We ran GAM on RuNb3C2N2 in P3m1 and found that its near-Fermi-level density of states (DOS, window half-width ≈ 0.2 eV) is 0.479 states/eV per atom.

When BaPb2Te3 in P-3m1 ((0001)-plane biaxial strain: +1%) is calculated with HSE06, the calculated band gap is 1.77 eV.

We ran r²SCAN on Cs2PdS2 in Cmc2_1 ((100)-plane biaxial strain: -3.6%) and found that its mean in-plane normal stress in the tension-positive convention is -2.852 GPa.

We ran PBEsol on SrB2O4 (strontium metaborate) in Cccm and found that its longitudinal sound speed in the polycrystalline material is 6.773 km/s, its polycrystalline transverse sound velocity is 3.820 km/s and its Θ_D (elastic) is 574.4 K.

We ran rev-vdW-DF2 on Bi2Sb2STe5 in P2/m ((001)-plane biaxial strain: +1%) and found that its energy difference ΔE with respect to the unstrained lattice is 1.295 meV/atom and its mean in-plane normal stress in the tension-positive convention is 0.609 GPa.

We ran MS-PBEl on RhAg2Cu3 in P3m1 and found that its calculated band gap is 0.00 eV.

We ran r2SCAN+D3(BJ) on C3H6N8 in P-1 ((001)-plane biaxial strain: +2%) and found that its mean atomic volume is 8.6 Å^3/atom. In experiments on unstrained C3H6N8 (P-1), the volume is 8.57 Å³/atom (150 K, diffraction).

We ran GW (G₀W₀@HSE06) on F in P21/c and found that its calculated band gap is 11.21 eV.

When GaSe2 in P1 is calculated with LDA, the calculated smallest direct gap is 0.450 eV.

When Sc4Sb2GeP in P-3m1 is calculated with r²SCAN, the near-Fermi-level density of states (DOS, window half-width ≈ 0.2 eV) is 0.350 states/eV per atom, the Voigt–Reuss–Hill shear modulus is 36.96 GPa, the E_Hill is 95.92 GPa, the elastic tensor component C11 is 104.0 GPa, the elastic tensor component C12 is 56.90 GPa and the elastic tensor component C13 is 66.15 GPa.

When Zr6N in P-31m (-1% uniaxial deformation along [11-20]) is calculated with PBEsol, the mean atomic volume is 19.8 Å^3/atom.

We ran optB86b-vdW on CsPbBr3 (cesium lead tribromide) in P4/mbm (-3% uniaxial deformation along [001]) and found that its electron effective mass is 0.28 mₑ.

We ran PBE0-1/3 on Sr2PtO4 in Cmmm and found that its calculated band gap is 4.21 eV.

We ran HSE06 on BaSiSb2O8 in C2/m (fixed BaSiP2O8 cell) and found that its calculated band gap is 3.22 eV.

We ran N12 on NaCaP in F-43m and found that its electron effective mass is 0.66 mₑ.

We ran r²SCAN on CoCu4In in F-43m and found that its unit-cell edge length a is 6.808 Å.